{"formula": "Ba3Mg2Cu2Bi4", "sg": "#164", "case": "(0001) in-plane biaxial strain of -2%", "xc": "DFT (PBEsol)", "energy relative to the unstrained cell [meV/atom]": 7.291, "mean in-plane stress, positive in tension [GPa]": -1.694}
{"formula": "InAl3AsSb3", "sg": "Pmm2", "xc": "MACE-MPA-0 (machine-learned potential)", "elastic Debye temperature [K]": 247.3}
{"formula": "Ba3SrNb2O9", "sg": "P-3m1", "case": "+2.4% uniaxial strain along [11-20]", "xc": "B3PW91", "calculated band gap [eV]": 4.65}
{"formula": "Y2Mn2CSi2", "sg": "C2/m", "case": "spins ferromagnetic", "xc": "DFT (PBEsol)", "lattice constant a [Å]": 10.50, "lattice constant b [Å]": 3.822, "lattice constant c [Å]": 6.772, "density [g/cm³]": 5.536, "mean distance to the nearest neighbour [Å]": 2.158, "β of the conventional cell [°]": 128.3}
{"formula": "La2PdNiSb2", "sg": "#187", "xc": "DFT (PBEsol)", "density of states within about 0.2 eV of the Fermi level [states/eV per atom]": 0.567, "shear modulus (Hill average) [GPa]": 33.37, "Young's modulus (Hill average) [GPa]": 88.98, "elastic constant C11 [GPa]": 155.3, "elastic constant C12 [GPa]": 100.6, "elastic constant C13 [GPa]": 59.70}
{"formula": "C26H10F4S4", "sg": "#14", "case": "1 GPa", "xc": "rVV10", "volume [Å³/atom]": 10.6, "measured": "C26H10F4S4 (P21/c) at ambient pressure: volume = 11.46 Å³/atom (113 K, diffraction)"}
{"formula": "Hg2Zn6S7Se", "sg": "P3m1", "xc": "SCAN+rVV10", "mean electron effective mass [m_e]": 0.14}
{"formula": "ε-FeSi", "case": "(110) in-plane biaxial strain of -4.5%", "xc": "PET-MAD-S 1.6 (machine-learned potential)", "energy relative to the unstrained cell [meV/atom]": 65.39, "mean in-plane stress, positive in tension [GPa]": -23.00}
{"formula": "Hf2Ni12Si7", "sg": "P-3", "xc": "MACE-MPA-0 (machine-learned potential)", "shear modulus (Hill average) [GPa]": 63.93, "Young's modulus (Hill average) [GPa]": 169.5, "elastic constant C11 [GPa]": 255.2, "elastic constant C12 [GPa]": 120.0, "elastic constant C13 [GPa]": 135.2, "elastic constant C33 [GPa]": 183.2}
{"formula": "CoAg2Cu", "sg": "#123", "xc": "BEEF-vdW", "formation energy [eV/atom]": 0.30}
{"formula": "Ba2Pb2As2O", "sg": "I4/mmm", "xc": "MACE-MPA-0 (machine-learned potential)", "elastic constant C44 [GPa]": 17.07, "Poisson's ratio (Hill average)": 0.275, "longitudinal speed of sound in a polycrystal [km/s]": 3.142, "transverse speed of sound in a polycrystal [km/s]": 1.750, "elastic Debye temperature [K]": 187.2}
{"formula": "Y2Fe2In", "sg": "#65", "case": "+1.6% equibiaxial strain in (010), other strain components zero", "xc": "optPBE-vdW", "density of states within about 0.2 eV of the Fermi level [states/eV per atom]": 0.980, "energy relative to the unstrained cell [meV/atom]": 5.905, "mean in-plane stress, positive in tension [GPa]": 2.816}